DFT results

| Compound | Space group | System | Functional | Remark | Result | measured |
|---|---|---|---|---|---|---|
| cubic dysprosium oxide | Ia-3 | - | DFT (r2SCAN) | - | crystallographic density D_x 8.33 g/cm^3; decomposition energy (negative if stable) -613 meV atom⁻¹ | density 8.1 g/cm³ (X-ray density) |
| Ta5Ni21Pt5Te10 | I4 | - | DFT (r2SCAN) | - | heat of formation -0.4 eV atom⁻¹ | - |
| Cu3Cd2Ge | P4132 | - | revTPSS | - | heat of formation 0.0 eV atom⁻¹ | - |
| hexagonal CsTi12Mo3C12O6 | P-62m | - | DFT (r2SCAN) | - | atomic volume 12 Å^3/atom | - |
| Cu2MgSiSe2S2 | C2 | - | DFT (r2SCAN) | - | crystallographic density D_x 4.13 g/cm^3; decomposition energy (negative if stable) 22 meV atom⁻¹; cohesive energy E_c 3.88 eV atom⁻¹ | - |
| cubic ruthenium tetroxide | I-43m | - | DFT (r2SCAN) | - | crystallographic density D_x 3.05 g/cm^3; decomposition energy (negative if stable) 64 meV atom⁻¹; cohesive energy E_c 4.20 eV atom⁻¹ | RuO4 (phase not stated): density 3.28 g/cm³ |
| orthorhombic AcNi2As2 | Imm2 | - | DFT (r2SCAN) | - | calculated E_gap 0.0 eV | - |
| Mg2TiVRh4 | Fd-3m | - | DFT-PBEsol | - | crystallographic density D_x 8.28 g/cm^3; decomposition energy (negative if stable) 43 meV atom⁻¹; DOS at the Fermi level 0.77 per eV per atom | - |
| trigonal Li2TeCl6(10-12) surface | P-31m | - | r²SCAN+rVV10 | - | specific surface energy 0.2 J/m^2 | - |
| triclinic ordered LuIn0.125Al0.875O3 | P-1 | - | PBE0 | - | calculated E_gap 7.7 eV | - |
| monoclinic NaAgAu2Hf2O6 | C2/m | - | DFT (r2SCAN) | - | K_0 107 GPa | - |
| orthorhombic TaNiPd4Au4(010) surface | Cmmm | - | RPBE | - | RPBE adsorption energy of O 3.00 eV | - |
| hexagonal Ag3In | P63/mmc | - | DFT (r2SCAN) | - | crystallographic density D_x 9.92 g/cm^3; decomposition energy (negative if stable) -2 meV atom⁻¹; cohesive energy E_c 2.81 eV atom⁻¹; DOS at the Fermi level 0.31 per eV per atom | - |
| monoclinic silicon | P2/m | - | hybrid DFT (HSE06) | - | calculated smallest direct gap 1.04 eV | Si (Fd-3m): smallest direct gap 3.29 eV (at 300 K, by electroreflectance, on a single crystal) |
| rhombohedral Hf3Cd2N2(0001) surface | R-3m | - | DFT (r2SCAN) | - | specific surface energy 0.7 J/m^2 | - |
| monoclinic LaPtAuSn2(013) surface | P21/m | - | DFT (r2SCAN) | - | specific surface energy 1.0 J/m^2 | - |
| BiTe2 | P-3m1 | (11-20) surface | rev-vdW-DF2 | - | work function Φ 4.6 eV | - |
| orthorhombic vanadium(II) fluoride | Pnma | - | hybrid DFT (HSE06) | - | calculated E_gap 3.6 eV | - |
| rhombohedral SrCa2(OH)F5 | R-3m | - | hybrid DFT (HSE06) | - | calculated E_gap 6.5 eV | - |
| orthorhombic CuZn2AlS4 | Pmn21 | - | hybrid DFT (HSE06) | - | calculated smallest direct gap 3.22 eV | - |
| trigonal Pt3Te8(10-11) surface | P-3m1 | - | DFT (r2SCAN) | - | specific surface energy 0.3 J/m^2 | - |
| monoclinic Cu2CdO4 | P2/c | - | DFT (r2SCAN) | - | magnetic moment per atom 0.0 Bohr magnetons per atom | - |
| monoclinic CuPd(HCO3)(NO3)3(110) surface | P21 | - | r²SCAN+U+rVV10 | perhaps lowered by a distortion | specific surface energy 0.3 J/m^2 | - |
| orthorhombic ScNi2Pt9CuZn3(101) surface | Pmmm | - | DFT (r2SCAN) | on the ScNiPt5Zn side of (101), with the saddle 0.62 eV below the gas | DFT-r2SCAN reaction barrier for H2O dissociation starting from the free molecule and clean surface 0.00 eV | - |